Computed values

DFT-PBEsol predicts that K₂Ag₂SiGeO₆ (#5) has a volume of 14.7 Å³ per atom.
DFT-PBE predicts that the (112̄0) surface of ilmenite-type MgSnO₃ (#148) (d_slab = 10.6 Å) has an electron affinity χ of 5.50 eV.
PBEsol+D3 predicts that Cd₂SiO₄ (#55) has a calculated smallest direct gap of 0.774 eV.
DFT (LDA) gives the (112̄0) surface of CaMn₂PAs (#156) (d_slab = 3.7 Å) a magnetization M of 1.20 Bohr magnetons per atom.
DFT (r2SCAN) predicts that Sb incorporated on the Ge sublattice (next to 3 Sn and 3 Zr) in ordered ZrGe₀.₇₅Sn₀.₂₅ (#156) ((0001) biaxial strain ε∥ = +2.4% (ordered-cell indexing), 8.33% Sb) has a N(E) within ~0.4 eV of EF of 0.642 states/eV per atom.
DFT (r2SCAN) gives a 2D form of Nb₃SnS₈ (niobium tin sulfide) a N(E) within ~0.4 eV of EF of 0.455 states/eV per atom and an average two-dimensional elastic modulus E2D of 74.01 N/m.
GLLB-SC predicts that the (001) surface of Ge (#96) (5.4-Å-thick slab passivated with hydrogen) has a calculated band gap of 2.65 eV.
SevenNet-0 (machine-learned potential) gives BaPbZr₂O₆ (barium lead zirconium oxide) (#25) a bulk modulus of 128 GPa.
DFT (LDA) gives a 2D form of WMoS₂Te₂ (#8) (1L) a calculated band gap of 1.09 eV.
DFT-PBEsol gives MgHgZnTe₃ (magnesium mercury zinc telluride) (#156) a harmonic mean of the directional hole effective masses of 0.110 m0, a G_VRH of 14.93 GPa, an aggregate Young's modulus Y (VRH) of 40.03 GPa, a C11 of 65.76 GPa and a C12 of 31.80 GPa.
DFT (r2SCAN) predicts that Ga₆PN₂As₃ (#157) has an enthalpy of formation of -0.28 eV/atom.
SCAN gives a 2D form of WSSe (#160) (2 ML) a calculated band gap of 1.19 eV. Measurements on WSSe (R3m) find an optical gap of 1.84 eV (film, 1 layer, photoluminescence band centre).
SevenNet-0+D3(BJ) (machine-learned potential) predicts that the (110) surface of InP (indium phosphide) (d_slab = 10.5 Å) has a specific surface energy of 0.75 J/m^2. Experiment gives it a surface energy of 0.86 J/m² ((110) face, fracture surface energy).
rSCAN gives the (10-10) surface of 2H-SiC (P63mc) (8.0 Å film, hydrogen-capped) a VBM depth below vacuum of 5.21 eV.
DFT-PBEsol gives the (101̄0) surface of Ir-Pd compound IrPd₃ (#164) (d_slab = 7.0 Å) a N(E) within ~0.2 eV of EF of 1.674 states/eV per atom.
MACE-MPA-0 (machine-learned potential) gives ZrHf₂TiO₈ (zirconium hafnium titanium oxide) (#21) a volume of 13.8 Å³ per atom.
DFT-PBE gives the (001) surface of Hf₂TiN₃ (hafnium titanium nitride) (#139) (d_slab = 6.7 Å) a WF of 2.23 eV.
DFT-PBEsol predicts that the (100) surface of WTiO₄ (tungsten titanium oxide) (#31) (d_slab = 4.3 Å) has a WF of 4.39 eV.
DFT-PBE gives the (001) surface of rutile TiO₂ (#136) (d_slab = 14.6 Å) (remark: doubtful: it includes the strain energy of another functional's geometry) a specific surface energy of 1.06 J/m^2. Experiment gives TiO2 (rutile, P42/mnm) a mean surface energy of 2.2 J/m² (surface enthalpy).
DFT (LDA) predicts that the (112̄0) surface of InAl₂P₂As (#156) (d_slab = 6.0 Å) has a calculated band gap of 0.47 eV.
DFT (LDA) gives the (001) surface of B27 TiSi (d_slab = 9.8 Å) a specific surface energy of 2.85 J/m^2.
DFT-PBEsol gives the (11-20) surface of CdZnTe2 (R3m) (6.6 Å film) an electron affinity χ of 3.70 eV.
DFT-PBEsol predicts that Ga incorporated on the Si sublattice (site 2 of 3) in ordered Sn₀.₄Si₀.₆C (#160) (substitution level 1/9) has a substitution energy E_sub of 1.66 eV.
DFT (r2SCAN) gives the (101) surface of SrFe₂As₂ (strontium iron arsenide) (#139) (d_slab = 3.7 Å) (remark: doubtful) a calculated band gap of 0.39 eV.
PET-OMat-S (machine-learned potential) gives the (110) surface of NbTe₄ (niobium telluride) (#124) (d_slab = 18.7 Å) a specific surface energy of 0.09 J/m^2.
SCAN predicts that the (010) surface of GaAl3PAs3 (Cm) (4.0 Å film) has an electron affinity χ of 3.69 eV.
DFT (r2SCAN) predicts that the neutral Ti vacancy in a sheet of TiS₂ (titanium sulfide) (48-atom simulation cell, Ti-rich chemical potentials) (remark: doubtful: it includes the strain energy of another functional's geometry) has a defect formation enthalpy ΔHf of 8.16 eV.
DFT (LDA) gives As incorporated on the Ge sublattice (next to 1 Ge, 1 Si and 2 Sn) in Si₆Ge₃CSn₂ (#1) (substitution level 1/12) a calculated energy gap between occupied and unoccupied states of 0.000 eV.
DFT-PBEsol gives Nb₅Se₄ (niobium selenide) (#87) a lattice parameter a of 9.857 angstrom and a unit-cell parameter c of 3.399 angstrom. Experiment gives it a = 9.871, c = 3.453 Å (Ti5Te4 type).
DFT-PBE predicts that the (0001) surface of hexagonal GeO₂ (d_slab = 5.7 Å) (remark: doubtful: it includes the strain energy of another functional's geometry) has a specific surface energy of 1.64 J/m^2.
SevenNet-0 (machine-learned potential) gives EuVSe4 (I41/amd) a volume of 31.0 Å³ per atom.
DFT-PBE gives the (001) surface of rocksalt SnSe (#225) (d_slab = 6.0 Å) a ⟨dNN⟩ of 2.726 angstrom, a distance between the top and bottom atomic planes of the slab of 2.729 angstrom and a minimum atomic pair distance r_min of 2.726 angstrom.